DFT results

Calculations on PtSnGe in F-43m with r²SCAN yield a bulk modulus of 117 GPa.
With HSE06, we obtain for ZrLiNaSe3 in C2/m (-1.6% (001) biaxial strain) (remark: without LO-TO splitting) a highest zone-center phonon frequency of 291 cm-1.
With PET-OMAD-S (machine-learned potential), we obtain for In2TeS in Pmn2_1 (ε_[001] = +2.4%, uniaxial) an energy relative to the unstrained cell of 3.305 meV/atom and a uniaxial stress, positive in tension of 1.627 GPa.
With PET-OMat-S (machine-learned potential), we obtain for RhTiAs in P-62m a shear modulus (Hill average) of 56.83 GPa, a Young's modulus (Hill average) of 153.8 GPa, an elastic constant C11 of 254.7 GPa, an elastic constant C12 of 139.9 GPa, an elastic constant C13 of 144.9 GPa and an elastic constant C33 of 213.3 GPa.
Calculations on GaNaFr2F6 in Fm-3m with r2SCAN+D4+SOC yield a mean electron effective mass of 0.42 m_e.
With LDA, we obtain for IrPbRbH6 in P3m1 a theoretical band gap of 1.77 eV.
Calculations on SrPdCuGe2 in I-4m2 (at 16 GPa) with PET-OMAD-S (machine-learned potential) (remark: without LO-TO splitting) yield a highest zone-center phonon frequency of 280 cm-1.
Calculations on rutile germanium dioxide in P4_2/mnm (ε_[001] = -0.8%, uniaxial) with revPBE0 yield a theoretical band gap of 4.57 eV. In the lab, unstrained GeO2 (rutile, P42/mnm) shows a band gap of 4.68 eV (10 K, optical absorption).
Calculations on silver aluminum selenide in P3m1 (ε_[1-100] = -0.75%, uniaxial) with HSE06 yield a volume of 21.4 Å³/atom. In experiments on unstrained AgAlSe2 (I-42d), the volume is 23.83 Å³/atom (diffraction).
With r²SCAN, we obtain for BiAg2In in Pmmn (remark: without LO-TO splitting) a highest zone-center phonon frequency of 164 cm-1.
With r²SCAN, we obtain for TiWSiN in Pmm2 a volume of 12.7 Å³/atom.
With PET-OMat-S (machine-learned potential), we obtain for potassium calcium bromide in Cmcm (-2.25% (001) biaxial strain) a volume of 32.8 Å³/atom.
Calculations on Sn2Rh in I4/mcm with HSE06 yield a density of states within about 0.2 eV of the Fermi level of 0.298 states/eV per atom.
Calculations on VMoC2 in P6_3/mmc with rev-vdW-DF2 yield a formation energy of -0.24 eV/atom.
With HSE06, we obtain for barium metatantalate in P-31m a theoretical band gap of 5.88 eV. Experimentally, BaTa2O6 (orthorhombic) has a band gap of 4.1 eV.
Calculations on Bi2Mn2Ba in I4/mmm (under 1 GPa) with PBEsol yield a net magnetic moment of 0.00 μB/atom.
With PBEsol, we obtain for GaTiSc2 in P4/mmm a volume of 19.1 Å³/atom.
With PET-MAD-S 1.6 (machine-learned potential), we obtain for CdK2Te2 in Ibam a formation energy of -1.08 eV/atom.
With vdW-DF-cx, we obtain for LiAu in P2_13 a volume of 15.1 Å³/atom.
With r²SCAN, we obtain for Ag4Mg2La in I4/mmm (constrained to the SrMg2Ag4 lattice) a mean distance to the nearest neighbour of 2.859 Å and a mean distance from the La site to its 20 nearest neighbours of 3.569 Å.
With WC, we obtain for NiSb2 in Fm-3m (on the lattice of PtSb2) a net magnetic moment of 0.00 μB/atom.
Calculations on Ca2La4CoNi3 in Cm (+1% biaxial strain in the (001) plane) with HSE06 yield a volume of 26.9 Å³/atom.
Calculations on lithium metaborate in I-42d with SOGGA yield a volume of 7.1 Å³/atom. In the lab, LiBO2 (P21/c) shows a volume of 9.26 Å³/atom (diffraction).
With r²SCAN, we obtain for Nb2WMo3 in Cmm2 an electron-phonon coupling constant λ of 0.318 and an electrons' mean free path at 300 K of 12.47 nm.